## Fe-Pd-Ni-Pt compound FePdNiPt (P4/mmm, No. 123)
MACE-MPA-0 (machine-learned potential) results
formation enthalpy: -0.1 eV atom⁻¹

## TiSnTaS₆ (titanium tin tantalum sulfide) (P3m1, No. 156)
r2SCAN+D3(BJ) results
a: 3.481 Å
cell length c: 17.53 Å
mass density: 4.871 g/cm³
mean NN distance: 2.481 Å
shortest center-to-vertex distance in the S coordination polyhedron: 2.435 Å
largest S–ligand distance in the first coordination shell: 2.524 Å

## rhodium (Rh) (P6₃/mmc, No. 194)
PBE results
remark: without LO-TO splitting
top zone-centre optical mode: 237 cm⁻¹

## Pb₂CaCl₆ (lead calcium chloride) (I4/mmm, No. 139)
PET-MAD-S 1.6 (machine-learned potential) results
atomic volume: 30 Å³/atom

## HfZrSnS₆ (hafnium zirconium tin sulfide) (P3m1, No. 156)
PBE+D3(BJ) results
m_e*: 0.54 m₀

## Ru-Pt compound RuPt (P6̄m2, No. 187)
r2SCAN results
atomic volume: 14 Å³/atom

## Zr-Ti-Co-Bi compound ZrTiCo₂Bi₂ (P4̄m2, No. 115)
BLYP results
formation enthalpy: -0.3 eV atom⁻¹

## beta-Mg3As2 (P-3m1), -2% biaxial strain in the (10-10) plane
PBEsol results
atomic volume: 21 Å³/atom
experiment: unstrained Mg3As2 (Pn-3m): volume 22.70 Å³/atom (diffraction)

## lithium orthotitanate (Li₄TiO₄) (Cmcm, No. 63), under uniaxial strain of +0.5% in the [001] direction
PBE results
total energy per atom referenced to zero strain: 0.086 meV/atom
longitudinal stress in uniaxial tension (+) or compression (−): 0.609 GPa

## hcp Ni (P63/mmc), -1.5% biaxial strain in the (0001) plane
PBEsol results
remark: without LO-TO splitting
top zone-centre optical mode: 307 cm⁻¹

## CoSc₃Si₂Ge (Pnma, No. 62)
PBE results
atomic volume: 17 Å³/atom

## Cr₅P₄I₄ (P3m1, No. 156), biaxially strained by +3% in the (0001) plane, cell otherwise fixed
SevenNet-l3i5 (machine-learned potential) results
total energy per atom referenced to zero strain: 14.17 meV/atom
half-trace of the in-plane stress tensor (compression negative): 3.022 GPa

## Ti-W compound TiW (Cmmm, No. 65)
PBE results
density of states at the Fermi level: 1.492 states/eV per atom
mean magnitude of the group velocity on the Fermi surface: 3.908 10⁵ m/s

## ordered AlP₀.₅As₀.₅ (Pmn2₁, No. 31)
r2SCAN results
remark: doubtful
hole conductivity effective mass (directional harmonic mean): 0.458 m₀

## chromium thiophosphate (CrPS₄), 2D sheet
PBEsol results
ionization potential (IP): 5.6 eV

## monoclinic copper(II) fluoride, under uniaxial strain of -1.5% in the [001] direction
PBE results
remark: not the ground state
a: 3.359 Å
unit-cell parameter b: 4.644 Å
cell length c: 5.328 Å
mass density: 4.684 g/cm³
mean NN distance: 1.944 Å
shortest center-to-vertex distance in the F coordination polyhedron: 1.944 Å
experiment: CuF2 (P21/c): a = 3.294, b = 4.568, c = 5.358 Å (4.2 K, neutron powder diffraction, on the paper's own axes); unstrained CuF2 (P21/c): density 4.85 g/cm³

## Hg₃PbSeTe₃ (P4/mmm, No. 123)
r2SCAN results
remark: doubtful
D(E) averaged from about 0.2 eV below to about 0.2 eV above E_F: 0.402 states/eV per atom

## potassium telluride (K₂Te) (Fm3̄m, No. 225), biaxially strained by +1% in the (110) plane, cell otherwise fixed
LDA results
computed E_gap: 1.8 eV

## ordered Bi₂S₁.₅Te₁.₅, 2D sheet, in-plane ε_xx = ε_yy = +0.8%
HSE06 results
electron affinity (EA): 4.9 eV

## Pt3Mg3SnSb (Pmm2)
SevenNet-l3i5 (machine-learned potential) results
remark: doubtful: it relaxed to a cell whose proportions differ from the given one's by over 8%
formation enthalpy: -0.5 eV atom⁻¹

## Al₃B₅N₈ (Amm2, No. 38), P = 4 GPa
PBEsol+D3(BJ) results
remark: doubtful
hole conductivity effective mass (directional harmonic mean): 1.001 m₀

## zinc blende cadmium sulfide
LDA results
Hill-averaged Poisson ratio: 0.370
longitudinal sound speed in the polycrystalline material: 4.247 km/s
transverse acoustic velocity v_T in polycrystalline form: 1.927 km/s
Debye temperature (elastic): 223.0 K
experiment: CdS (P63mc): longitudinal speed of sound 4.5 km/s (300 K); CdS (hexagonal, P63mc): Poisson's ratio 0.38 (293 K, polycrystal average from single-crystal data); CdS (hexagonal, point group 6mm, P63mc): transverse speed of sound 1800 m/s (single crystal, shear mode); CdS (wurtzite, P63mc): Debye temperature 219 K (0 K)

## RuNbO₄ (ruthenium niobium oxide) (Cmmm, No. 65), under uniaxial strain of +0.8% in the [100] direction
PBE results
a: 6.751 Å
unit-cell parameter b: 6.744 Å
cell length c: 3.034 Å
mass density: 6.202 g/cm³
mean NN distance: 2.020 Å
shortest center-to-vertex distance in the O coordination polyhedron: 2.016 Å

## HgPbSeTe (R3m, No. 160)
PET-OMat-S (machine-learned potential) results
formation enthalpy: -0.2 eV atom⁻¹